Calculations on the tantalum selenide TaSe [R-3m] with vdW-DF-cx yield a mean atomic volume of 20.5 Å3/atom.

With r2SCAN, we obtain for the barium iron sulfide BaFe2S4 [I422] a mean atomic volume of 24.8 Å3/atom.

With r2SCAN+rVV10, we obtain for SbAs [R-3m] a mean atomic volume of 26.1 Å3/atom.

With r2SCAN+U, we obtain for GeVO(PO4) [P-1] a mean atomic volume of 12.5 Å3/atom.

Calculations on the Mg-Hf-Mo compound MgHf3Mo [P3] with r2SCAN yield a mean atomic volume of 21.0 Å3/atom.

Calculations on the lanthanum yttrium rhodium oxide La2YRhO6 [P4/mcc] with r2SCAN yield a mean atomic volume of 13.7 Å3/atom.

Calculations on the indium carbide In3C [P-3m1] with r2SCAN yield a mean atomic volume of 21.9 Å3/atom.

Calculations on the silver hafnium titanium oxide Ag2HfTiO5 [P-1] with r2SCAN yield a mean atomic volume of 14.0 Å3/atom.

Calculations on the copper chromium oxide CuCrO4 [Cmcm] with r2SCAN yield a mean atomic volume of 11.6 Å3/atom.

Calculations on Ca2PtGeP4 [P1] with r2SCAN yield a mean atomic volume of 20.9 Å3/atom.

Calculations on the niobium molybdenum manganese phosphide NbMoMn3P5 [P6_3mc] with r2SCAN+rVV10 yield a mean atomic volume of 14.3 Å3/atom.

Calculations on KSbN2 [I-42d] with r2SCAN+rVV10 yield a mean atomic volume of 17.4 Å3/atom.

Calculations on AgBi2SbO6 [P-1] with r2SCAN+rVV10 yield a mean atomic volume of 14.7 Å3/atom.

Calculations on MgW3O8 [C2/m] with r2SCAN+U yield a mean atomic volume of 11.4 Å3/atom.

With r2SCAN, we obtain for the calcium cobalt aluminum silicide CaCo2AlSi2 [Pmm2] a mean atomic volume of 15.1 Å3/atom.

With r2SCAN+rVV10, we obtain for Fe(SCN)2 [C2/m] a mean atomic volume of 14.2 Å3/atom.

Experimentally, TiNi (P21/m) has a volume of 13.68 Å³/atom (diffraction). Calculations on the Ti-Ni compound TiNi [P2_1/c] (no spin) with r2SCAN yield a mean atomic volume of 13.3 Å3/atom.

With r2SCAN, we obtain for the niobium germanide NbGe2 [Cmcm] (no spin) a mean atomic volume of 16.8 Å3/atom.

Calculations on ZnWSiN4 [P2_1] with r2SCAN yield a mean atomic volume of 12.7 Å3/atom.

Calculations on TiTa2AgZnSn2Ge [P4/m] with r2SCAN yield a mean atomic volume of 18.1 Å3/atom.

Calculations on the tantalum manganese aluminum carbide TaMn2AlC2 [P6_3/mmc] with r2SCAN yield a mean atomic volume of 11.4 Å3/atom.

In the lab, CdPo (F-43m) shows a volume of 37.01 Å³/atom (diffraction). Calculations on CdPo [Pnnm] with PBEsol yield a mean atomic volume of 35.8 Å3/atom.

With r2SCAN, we obtain for the iron aluminum germanide FeAl2Ge [P4_2/mnm] a mean atomic volume of 15.5 Å3/atom.

With r2SCAN, we obtain for La10CoPdBi10 [P-4] a mean atomic volume of 34.5 Å3/atom.

Calculations on GaGeSi2N5 [Cm] with r2SCAN yield a mean atomic volume of 10.1 Å3/atom.

With r2SCAN+U+rVV10, we obtain for the nickel iron chloride NiFe2Cl6 [C2/m] a mean atomic volume of 21.1 Å3/atom.

With r2SCAN+rVV10, we obtain for OsSbSe [Pbca] a mean atomic volume of 19.6 Å3/atom.

Calculations on the palladium tin ruthenium telluride Pd2SnRuTe6 [P2/m] with r2SCAN+rVV10 yield a mean atomic volume of 24.9 Å3/atom.

Calculations on IrO(AsO4) [P2_12_12_1] with r2SCAN+rVV10 yield a mean atomic volume of 12.7 Å3/atom.

Calculations on K2NiC25N(PF6)F4 [P1] with r2SCAN+rVV10 yield a mean atomic volume of 12.8 Å3/atom.

Calculations on the magnesium beryllium oxide MgBeO2 [Pna2_1] with r2SCAN yield a mean atomic volume of 9.0 Å3/atom.

Calculations on the magnesium scandium oxide Mg2Sc2O5 [C2/m] with r2SCAN yield a mean atomic volume of 11.1 Å3/atom.